Calculated properties

- PbSe2Tl in Cmmm: r2SCAN volume per atom 28.8 Å^3/atom
- AsI2Pd2 in R3m: r2SCAN+rVV10 volume per atom 24.5 Å^3/atom
- FePV in Pnma: r2SCAN volume per atom 11.3 Å^3/atom
- CdZnSi2O6 in C2/c: r2SCAN volume per atom 11.2 Å^3/atom
- double perovskite La2MgO6Pt: r2SCAN volume per atom 12.5 Å^3/atom
- NaThTeF3 in P3m1: r2SCAN volume per atom 18.8 Å^3/atom
- Ta2Fe4ZnGe in P4/mmm: r2SCAN+rVV10 volume per atom 13.1 Å^3/atom
- RbAc2CuTeSe3 in Cc: r2SCAN volume per atom 30.4 Å^3/atom
- K3TaSe4 in I-43m: r2SCAN+rVV10 volume per atom 31.3 Å^3/atom
- BeCO3 in R-3c: HSE06 volume per atom 7.1 Å^3/atom
- O6ReSr2Ta in Fm-3m: PBEsol volume per atom 12.6 Å^3/atom
- Al3BaSn in I4mm: PBEsol volume per atom 24.7 Å^3/atom
- MoNb6Pd in R-3m: r2SCAN+rVV10 volume per atom 17.0 Å^3/atom
- Ba4Hf3PoO12 in P4/mbm: HSE06 volume per atom 15.1 Å^3/atom
- DyLiO6Ti2 in Pmc21: r2SCAN volume per atom 10.8 Å^3/atom
- NaAlSiO4 in I-4: HSE06 volume per atom 13.4 Å^3/atom; vs experiment: NaAlSiO4 (P32): volume = 13.44 Å³/atom (300 K, diffraction)
- NaLaCd2O4 in P2/m: HSE06 volume per atom 14.2 Å^3/atom
- Ir2ScZn in Fm-3m: r2SCAN volume per atom 15.0 Å^3/atom
- Cs3LiO in P63/mcm: r2SCAN volume per atom 60.2 Å^3/atom
- BF6K2Na in Fm-3m: HSE06 volume per atom 12.1 Å^3/atom
- TlTiTaSe4 in P3m1: r2SCAN volume per atom 23.1 Å^3/atom
- Al5Mg3N12ScSi3 in P1: r2SCAN volume per atom 10.8 Å^3/atom
- Hf2WB2 in P4/mbm: r2SCAN volume per atom 13.3 Å^3/atom
- PdSSe in P21/c: rev-vdW-DF2 volume per atom 20.7 Å^3/atom
- Bi4O13Re2 in P21: r2SCAN volume per atom 16.6 Å^3/atom
- Br14Pb5Sr3Te in Cm: HSE06+D3 volume per atom 30.0 Å^3/atom
- Ca3F4Sb in P4/mmm: r2SCAN+rVV10 volume per atom 17.1 Å^3/atom
- AuBiCa2 in Fm-3m: PBE volume per atom 27.6 Å^3/atom
- Ac3O6Sc in R3: r2SCAN volume per atom 16.9 Å^3/atom
- olivine GeMg2O4: r2SCAN volume per atom 10.9 Å^3/atom; vs experiment: GeMg2O4 (Fd-3m): volume = 10.01 Å³/atom (diffraction)
- C8K in Fmmm: r2SCAN volume per atom 12.5 Å^3/atom
- rock-salt SbSn in Fm-3m: PBE volume per atom 29.6 Å^3/atom; vs experiment: volume = 28.79 Å³/atom (diffraction)